DFT results

formula & symmetry & case & method & remark & result & experiment \\
\hline
trigonal Hg1 Pb1 Se4 Zn2 & P3m1, #156 & - & TASK & - & mh* (harmonic average over directions) 0.717 mₑ & - \\
C14H12O8S4 & P-1 & +2.4% uniaxial strain along [100] & PET-OMat-S+D3(BJ) (machine-learned potential) & - & cell volume per atom 11.2 Å^3/atom & unstrained C14H12O8S4 (P-1): volume 11.43 Å³/atom (100 K, diffraction) \\
monoclinic Al2 As3 Na2 & P2_1/c, #14 & ε_biax = +1.2% in the (010) plane & r²SCAN & - & cell volume per atom 23.2 Å^3/atom & unstrained Al2 As3 Na2 (P21/c): volume 22.70 Å³/atom (diffraction) \\
monoclinic Rh1 Sn1 Te1 & P2_1/c, #14 & ε_biax = +3% in the (010) plane & MACE-MPA-0 (machine-learned potential) & - & cell volume per atom 23.8 Å^3/atom & - \\
monoclinic Ca4 Ge1 S6 Sn1 & C2/m, #12 & - & r²SCAN & - & cell volume per atom 23.0 Å^3/atom & - \\
rhombohedral Cd1 Pb4 S4 Se1 & R3m, #160 & - & PBEsol & - & enthalpy of formation -0.54 eV per atom & - \\
AlSn2TaO6 & Fm-3m & - & r²SCAN & - & mh* (harmonic average over directions) 0.390 mₑ; median photon energy of the optical transitions 5.746 eV & - \\
Zr3GaC & Pm-3m & - & PET-OMat-S (machine-learned potential) & - & lowest zone-center optical phonon frequency (negative if imaginary) 123.1 1/cm & - \\
monoclinic Ce1 P4 Rh4 Y3 & C2, #5 & - & PBEsol & - & cell volume per atom 18.2 Å^3/atom & - \\
C4H14I2CoN2O6 & P21/c & - & r²SCAN & - & Debye temperature derived from elastic moduli 228.3 K & - \\
tetragonal strontium stannate & I4/mcm, #140 & - & r2SCAN+D3(BJ) & - & strong-absorption onset (α = 10 μm⁻¹) 4.218 eV; reflectivity at 589 nm 11.26 %; optical constant n at 589 nm 2.010; absorption index k at 589 nm 0.000; optical constant n at 193 nm 2.305; absorption index k at 193 nm 0.318 & - \\
tetragonal Ag6 In1 Sb1 & I4/mmm, #139 & - & PBEsol & - & lowest zone-center optical phonon frequency (negative if imaginary) 14.32 1/cm & - \\
trigonal Co7 Ni2 Pd1 & P3m1, #156 & - & SevenNet-l3i5 (machine-learned potential) & - & cell volume per atom 11.5 Å^3/atom & - \\
cubic Ag1 In1 Ti6 & Pm-3, #200 & 1.5 GPa & PET-OMat-S (machine-learned potential) & - & cell volume per atom 17.3 Å^3/atom & - \\
trigonal Hf1 Mo1 Nb1 & P3m1, #156 & - & PBEsol+DMFT & - & calculated energy gap 0.00 eV & - \\
monoclinic As1 F1 O1 & P2_1, #4 & ε_biax = +1% in the (010) plane & rev-vdW-DF2 & - & average electron effective mass 1.23 mₑ & - \\
monoclinic Cu2 Si2 Zn1 & C2/m, #12 & - & HSEsol & - & calculated energy gap 0.00 eV & - \\
rhombohedral Cl6 Sn1 Zn1 & R-3, #148 & ε_biax = +1.5% in the (0001) plane & HSE06 & - & calculated minimum direct energy gap 3.134 eV; strain energy per atom 0.761 meV atom⁻¹; mean in-plane stress (negative in compression) 0.535 GPa & - \\
rhombohedral Ba1 Cd1 Cl1 P1 & R3m, #160 & - & GLLB-SC & - & calculated minimum direct energy gap 2.278 eV & - \\
orthorhombic Au2 Se3 Si1 & Cmc2_1, #36 & - & SCAN & doubtful: it includes the strain energy of another functional's geometry & enthalpy of formation -0.23 eV per atom & - \\
cubic Au3 Hf1 Na1 Te4 & P-43m, #215 & ε_biax = +1.2% in the (001) plane & r²SCAN & - & calculated minimum direct energy gap 1.040 eV & - \\
S4 Se2 Sn3 & - & two-dimensional crystal, under an in-plane biaxial strain of +1.5% & PBEsol+D3 & - & mh* (harmonic average over directions) 0.420 mₑ & - \\
orthorhombic Ag1 Li1 Na1 Ta1 Te4 & P222, #16 & - & PET-OMAD-S (machine-learned potential) & without LO-TO splitting & ω_max(Γ) 360 1/cm & - \\
orthorhombic Al6 Nb1 Ta1 & Amm2, #38 & - & PBEsol & - & cell volume per atom 15.6 Å^3/atom & - \\